According to PET-OMat-S (machine-learned potential), PdRhIn2 [Fm-3m] has a volume of 18 Å³ per atom. At the PBEsol level, Zn4SSe2Te [C2/m] shows a volume of 19 Å³ per atom. According to WC, NaICl2 [C2/c] has a volume of 30 Å³ per atom. At the PBEsol+SOC level, CuSiO3 [Pmma] (+1% biaxial strain in the (001) plane) (remark: not the ground state) shows a largest spin moment on one atom of 0.635 μB and a largest orbital moment on one atom, in size of 0.067 μB. According to r²SCAN+SOC, TaMo3 [Cmcm] has a computed band gap of 0.0 eV. At the r2SCAN level, TiRuFeGe [F-43m] (+1.5% uniaxial strain along [001]) shows a volume of 13 Å³ per atom. At the optB88-vdW level, NbPt2 [P6/mmm] (at 12 GPa) (remark: without LO-TO splitting) shows a top optical phonon of 201 cm⁻¹. At the PET-MAD-S 1.6 (machine-learned potential) level, Cd2Zn2STe3 [Amm2] shows a shear modulus (Hill average) of 18.20 GPa, a Young's modulus (Hill average) of 48.26 GPa, a Poisson's ratio (Hill average) of 0.326, a longitudinal speed of sound in a polycrystal of 3.587 km/s, a transverse speed of sound in a polycrystal of 1.823 km/s and an elastic Debye temperature of 197.5 K. At the PBEsol level, V3W5 [Im-3m] shows a resistivity at 300 K of 4 μΩ cm. In experiments on ZnSe (F-43m), the volume is 22.76 Å³/atom (diffraction). According to r2SCAN, ZnSe [R3m] has a volume of 23 Å³ per atom. At the SCAN0 level, Mg2PbSiP4 [I-4] shows a computed smallest direct gap of 2.985 eV. According to PET-OMAD-S (machine-learned potential), Sc2InGaN4 [Cmmm] has a shear modulus (Hill average) of 121.7 GPa, a Young's modulus (Hill average) of 301.6 GPa, a Poisson's ratio (Hill average) of 0.239, a longitudinal speed of sound in a polycrystal of 7.594 km/s, a transverse speed of sound in a polycrystal of 4.447 km/s and an elastic Debye temperature of 657.2 K. According to HSE06, CaInAlGe2 [P3m1] (on the lattice of SrInAlGe2) has a lowest optical phonon at the zone centre (negative if imaginary) of 57.92 cm⁻¹. At the MACE-MPA-0 (machine-learned potential) level, Pd2CuSn4 [R-3m] (-0.8% biaxial strain in the (10-10) plane) shows a lowest optical phonon at the zone centre (negative if imaginary) of 46.33 cm⁻¹. According to LDA, Cs2TlCl3 [Immm] has a transverse speed of sound in a polycrystal of 1.385 km/s and an elastic Debye temperature of 140.6 K. According to PBEsol, CaMgC4 [Cmmm] (remark: without LO-TO splitting) has a top optical phonon of 1947 cm⁻¹. According to PBEsol+D3(BJ), Zn2GeSiAs4 [I-4] has a computed band gap of 0.6 eV. Measurements on unstrained CuInS2 (chalcopyrite, I-42d) find a band gap of 1.55 eV (single crystal, 4.2 K, photoluminescence). According to HSE06, chalcopyrite CuInS2 [I-42d] (-1% biaxial strain in the (100) plane) has a computed smallest direct gap of 1.296 eV, an energy relative to the unstrained cell of 1.007 meV/atom and a mean in-plane stress, positive in tension of -0.753 GPa. According to LDA, famatinite Cu3SbS4 [I-42m] has a density of states within about 0.4 eV of the Fermi level of 0.296 states/eV per atom. At the LDA level, SrMgTe2 [R-3m] (on the lattice of CaMgTe2) shows a computed band gap of 1.6 eV. At the TM level, AlCu [P6/mmm] shows a density of states within about 0.2 eV of the Fermi level of 0.306 states/eV per atom. In the lab, ZnS (8-layer polytype, P63mc) at ambient pressure shows a volume of 19.71 Å³/atom (diffraction). At the Stillinger-Weber (force field) level, 8H-ZnS [P63mc] (at 12 GPa) shows a volume of 18 Å³ per atom. At the BEEF-vdW level, Sc3GaO [Pm-3m] (on the lattice of Sc3FeO) shows a computed band gap of 0.0 eV. When LiPtAl2 (Fm-3m) is measured, the volume is 13.44 Å³/atom (diffraction). According to HSE06, LiPtAl2 [Fm-3m] has a volume of 14 Å³ per atom. According to PBEsol+DMFT, L12 MnPt3 [Pm-3m] (+1.6% biaxial strain in the (110) plane, other dimensions held) has a computed band gap of 0.0 eV. At the PBEsol level, MoPd2 [Cmcm] shows a volume of 15 Å³ per atom. At the PBEsol level, CsBeP [P63/mmc] shows a volume of 24 Å³ per atom. According to PBEsol, TaPd2Zn [P4/mmm] (remark: without LO-TO splitting) has a top optical phonon of 211 cm⁻¹. In experiments on unstrained CsBr (cubic, Pm-3m), the refractive index is 1.6984 (at 589 nm, 298 K). At the HSE06+BSE level, CsBr [P63/mmc] (on the lattice of CsI) shows a binding energy of the lowest direct exciton of 1.147 eV, an energy of the lowest bright exciton of 3.791 eV and a refractive index at 589 nm with excitons of 1.741. At the PBEsol level, WRuCoNi [Pmmm] (+3% biaxial strain in the (001) plane) shows a lowest optical phonon at the zone centre (negative if imaginary) of 72.48 cm⁻¹. At the PET-OMAD-S (machine-learned potential) level, In2AlGaAs2Sb2 [Pm] (+3% biaxial strain in the (001) plane) shows an energy relative to the unstrained cell of 15.17 meV/atom and a mean in-plane stress, positive in tension of 2.778 GPa. According to AM05, HgZn3Te2S2 [Cm] has an energy of formation of -0.4 eV per atom.